First-principles data

[r²SCAN-L] B1 CaTe: atomic volume = 32 Å3/atom; vs measured: volume = 31.93 Å³/atom (diffraction)
[BEEF-vdW] tetragonal Mn3Ta2O8 (manganese tantalum oxide) [I4_1/a, no. 88]: atomic volume = 12 Å3/atom; vs measured: volume = 11.81 Å³/atom (100 K, diffraction)
[r²SCAN+D3] Fe4O5 [Cmcm]: m_spin(Fe) = 3.67 Bohr magnetons, m_spin(O) = 0.20 Bohr magnetons
[HSEsol] orthorhombic MgCr2O4 (magnesium chromium oxide) [Cmcm, no. 63]: single-crystal elastic constant C33 = 408 GPa, single-crystal elastic constant C44 = 142 GPa, single-crystal elastic constant C66 = 139 GPa